First-principles data

We ran GGA-PBE on stannite Cu2MnSnS4 (I-42m) (+0.75% biaxial strain in the (100) plane) and found that its density of states within about 0.2 eV of the Fermi level is 0.114 states/eV per atom, its spin polarisation near the Fermi level is 18.46 %, its largest spin moment on one atom is 4.121 μB, its energy relative to the unstrained cell is 0.393 meV/atom and its mean in-plane stress, positive in tension is 0.468 GPa. Measurements on Cu2MnSnS4 (I-42m) find an ordered moment of 4.28 μB (for Mn, at 2 K, by neutron diffraction, on a single crystal).

We ran r²SCAN on CuTiSb (P6_3/mmc) (in the unit cell of TiCuBi) and found that its density of states within about 0.2 eV of the Fermi level is 0.571 states/eV per atom, its spin polarisation near the Fermi level is 41.74 % and its largest spin moment on one atom is 0.986 μB.

We ran GGA-PBEsol on Sn5Ge3 (Cm) and found that its density of states within about 0.2 eV of the Fermi level is 0.072 states/eV per atom.

When MoTi (C2/m) is calculated with BLYP, the density of states within about 0.2 eV of the Fermi level is 1.341 states/eV per atom.

When VTaHfTe6 (P3m1) is calculated with PBE+D3(BJ), the density of states within about 0.2 eV of the Fermi level is 0.610 states/eV per atom, the spin polarisation near the Fermi level is 32.63 % and the largest spin moment on one atom is 1.296 μB.

When TaTiSi2 (Cmmm) is calculated with LDA (VWN), the density of states within about 0.2 eV of the Fermi level is 0.531 states/eV per atom and the mean Fermi velocity is 4.381 10⁵ m/s.

When TaAg (Cmmm) is calculated with TPSS, the density of states within about 0.2 eV of the Fermi level is 0.663 states/eV per atom and the mean Fermi velocity is 5.669 10⁵ m/s.

When SnGaMn6 (P-6m2) (magnetic ordering: ferromagnetic) is calculated with MS2, the density of states within about 0.2 eV of the Fermi level is 0.787 states/eV per atom, the spin polarisation near the Fermi level is -17.93 % and the largest spin moment on one atom is 2.341 μB.

When a 2D sheet of ReWSe4 is calculated with GGA-PBEsol, the density of states within about 0.2 eV of the Fermi level is 0.371 states/eV per atom.

When Sn2Cu3Ag2Pd (Pm) is calculated with r²SCAN, the density of states within about 0.2 eV of the Fermi level is 0.289 states/eV per atom.

We ran GGA-PBE on NiMo2 (Fm-3m) and found that its density of states within about 0.2 eV of the Fermi level is 1.262 states/eV per atom.

We ran LDA on In4CuAg (I422) (ε_[001] = +3%, uniaxial) and found that its density of states within about 0.2 eV of the Fermi level is 0.379 states/eV per atom and its energy relative to the unstrained cell is 1.867 meV/atom.